Calculated properties

compound  symmetry  case  theory  remark  result  measured
orthorhombic Pt3Ti2  No. 63  -  r2SCAN  -  average DOS within approximately ±0.2 eV of the Fermi level 0.578 states/eV per atom  -
gamma′-AlNi3  No. 221  -1.6% uniaxial strain along [111]  vdW-DF2  -  average DOS within approximately ±0.2 eV of the Fermi level 0.955 states/eV per atom; avg. Fermi velocity v_F 2.322 10⁵ m/s; degree of spin polarisation around E_F -43.28 %; largest local magnetic moment (spin contribution) 0.241 μB; total energy per atom referenced to zero strain 2.382 meV/atom; uniaxial stress (+ tensile, − compressive) -3.980 GPa  unstrained AlNi3 (cubic Cu3Au type (L1_2), Pm-3m): ordered moment = 0.075 μB (for Ni, magnetisation)
cubic InIr7  No. 225  -  TASK  doubtful  average DOS within approximately ±0.2 eV of the Fermi level 0.656 states/eV per atom  -
YSn2  Cmcm  +2.4% biaxial strain in the (001) plane  LAK  -  average DOS within approximately ±0.2 eV of the Fermi level 0.437 states/eV per atom  -
cubic Ga2Ho  No. 227  -  PBEsol  -  average DOS within approximately ±0.2 eV of the Fermi level 5.334 states/eV per atom; degree of spin polarisation around E_F -89.88 %; largest local magnetic moment (spin contribution) 3.506 μB  Ga2Ho (P6/mmm): ordered moment = 9.5 μB (for Ho, 4.2 K)
Eu2Zn2GeSn  P-6m2  -  HSE12s  doubtful: it relaxed to a cell whose proportions differ from the given one's by over 8%  average DOS within approximately ±0.2 eV of the Fermi level 0.162 states/eV per atom; degree of spin polarisation around E_F 71.73 %; Hill shear modulus 33.87 GPa; Hill Young's modulus E_H 80.54 GPa; elastic stiffness constant C11 113.7 GPa; elastic stiffness constant C12 24.71 GPa  -
tetragonal AuGeZn2  No. 123  -  PBEsol+D3(BJ)  -  average DOS within approximately ±0.2 eV of the Fermi level 0.305 states/eV per atom; avg. Fermi velocity v_F 10.54 10⁵ m/s  -
monoclinic MoTe6V2  No. 12  +1.5% uniaxial strain along [100], other dimensions held  HSE06+D3(BJ)  doubtful  average DOS within approximately ±0.2 eV of the Fermi level 0.231 states/eV per atom  -
tetragonal GdOPPt  No. 129  -  HSE06  -  average DOS within approximately ±0.2 eV of the Fermi level 0.248 states/eV per atom; degree of spin polarisation around E_F -3.11 %; largest local magnetic moment (spin contribution) 6.850 μB  -
austenite (Fe)  -  -  AM05  -  average DOS within approximately ±0.2 eV of the Fermi level 1.708 states/eV per atom; avg. Fermi velocity v_F 2.432 10⁵ m/s; degree of spin polarisation around E_F -19.97 %; largest local magnetic moment (spin contribution) 2.392 μB  ordered moment = 0.7 μB (γ (fcc), for Fe, approximate, metastable γ-Fe at low temperature)
monoclinic CrP8V  No. 5  -  r2SCAN  doubtful: a missing or small moment may come from starting with too little spin, or none  average DOS within approximately ±0.2 eV of the Fermi level 0.336 states/eV per atom  -
rhombohedral CHfNV  No. 160  -  LDA  -  average DOS within approximately ±0.2 eV of the Fermi level 0.459 states/eV per atom; avg. Fermi velocity v_F 3.948 10⁵ m/s  -